Simulation summary

Co2 Cr1 Fe3 O8 [R-3m], under biaxial strain of +0.75% in the (0001) plane
functional: rigid-ion Morse (force field)
strain energy: 1.172 meV atom⁻¹
mean in-plane stress σ∥ (positive = tensile): 2.396 GPa

In2Ga3AlP6 [P3m1]
functional: DFT-PBEsol
electron band mass: 0.17 m_e

Al3 Fe1 Pt4 [P3m1]
functional: DFT-PBEsol
E_form: -0.5 eV atom⁻¹

MnCoPtNi [Pmmm]
functional: DFT-PBEsol
net spin moment: 1.4 μB/atom

ZrTi2O [Cmmm], +1.8% shear strain between [001] and [100]
functional: DFT-PBE
density of states within about 0.2 eV of the Fermi energy: 0.725 states/eV per atom
strain energy: 0.828 meV atom⁻¹
τ: 0.916 GPa

yttrium niobate (YNbO4) [P-4m2]
functional: DFT (LDA)
remark: doubtful
hole eff. mass (directional harmonic avg.): 1.317 m_e

barium monosilicide (BaSi) [Cmcm], under biaxial strain of +3% in the (001) plane
functional: DFT-PBEsol
volume: 32 A^3/atom
measured: unstrained BaSi (Cmcm): volume = 30.97 Å³/atom (diffraction)

Pb3 Se1 Te2 [P-3m1]
functional: DFT-PBEsol
E_form: -0.4 eV atom⁻¹

Hf1 Se4 Zr1, sheet, uniaxial Δa/a0 = +2%, with a the shortest lattice vector
functional: DFT (LDA)
ionisation energy: 5.6 eV

Au1 Sc1 Se2 [P3m1], under biaxial strain of -1.2% in the (11-20) plane
functional: DFT-PBEsol
volume: 24 A^3/atom

24R-SiC [R3m], +2.4% biaxial strain in the (0001) plane
functional: Tersoff (force field)
strain energy: 19.91 meV atom⁻¹
mean in-plane stress σ∥ (positive = tensile): 12.99 GPa

As1 B3 P2 [I-4m2], uniaxial strain ∥ [100]: +1%, transverse dimensions constant
functional: GFN1-xTB (tight binding)
electron band mass: 0.44 m_e

cubic strontium stannate [Pm-3m]
functional: DFT-PBE
electron band mass: 0.18 m_e

Pt1 Se8 Sn1 Zr2, sheet, using the Zr2SnPtS8 cell parameters
functional: revPBE
ionisation energy: 5.1 eV

O2 Ru1 S2 Sr2 [I4/mmm], under biaxial strain of +0.75% in the (110) plane
functional: DFT-PBEsol
lattice constant a: 4.039 Å
unit cell dimension c: 14.78 Å
mass density: 5.131 g/cm^3
mean NN distance: 2.346 Å
shortest Ru nearest-neighbour distance: 2.020 Å
first-shell Ru bond distance (max.): 2.020 Å

Al1 Li1 Y6 [P-6m2]
functional: DFT-r2SCAN
volume: 29 A^3/atom

Mo1 O6 W1 [Pmc21]
functional: HSE06@PBE
calculated band gap Eg: 3.0 eV

Li2 Nb1 O6 Ta1 [P4/m]
functional: PW91
calculated band gap Eg: 2.0 eV

SnZnSe2, sheet
functional: DFT-PBE
remark: doubtful
ionisation energy: 5.5 eV

O4 Ta1 Ti1 [Cmmm], pressure: 15 GPa
functional: DFT (LDA)
calculated band gap Eg: 0.0 eV

Cu3Au-type TaIr3
functional: DFT-PBE
volume: 15 A^3/atom
measured: volume = 14.67 Å³/atom (diffraction)

Co1 Fe1 Ni1 [I4mm], pressure: 12 GPa
functional: MACE-MPA-0 (machine-learned potential)
volume: 11 A^3/atom

B20 RuGe
functional: LAK
E_form: -0.3 eV atom⁻¹

HZO (HfZrO4) [I41/a], under biaxial strain of +4.5% in the (001) plane
functional: DFT-PBEsol
remark: without LO-TO splitting
highest-frequency Γ mode without LO–TO splitting: 640 cm^-1

Ir4GeSi3 [Pm]
functional: PET-OMat-S (machine-learned potential)
E_form: -0.6 eV atom⁻¹

Cd5 Mg1 S6 [P3m1], using the MgCd5Se6 cell parameters
functional: TPSS
calculated minimum vertical band gap: 1.320 eV

C4 Ge1 Si3 [Cm], +2% biaxial (001) strain at constant perpendicular cell length
functional: GFN1-xTB (tight binding)
density of states within about 0.2 eV of the Fermi energy: 0.174 states/eV per atom
strain energy: 10.04 meV atom⁻¹
mean in-plane stress σ∥ (positive = tensile): 6.543 GPa

C9 Si3 Sn4 [P3m1], under biaxial strain of +1.6% in the (0001) plane
functional: rVV10
strain along the (0001) plane normal: -0.238 %

Al4 Cu1 [R-3m]
functional: DFT-PBE
density of states within about 0.2 eV of the Fermi energy: 0.374 states/eV per atom

S3 Se1 W1 Zr1 [P3m1]
functional: PBE+D3(BJ)
calculated band gap Eg: 0.0 eV

NiSbP [P213]
functional: DFT-PBE
lattice constant a: 5.879 Å

palladium silicide (Pd2Si) [Pnma]
functional: DFT-PBEsol
lowest zone-centre optic mode frequency (negative when imaginary): 58.51 cm^-1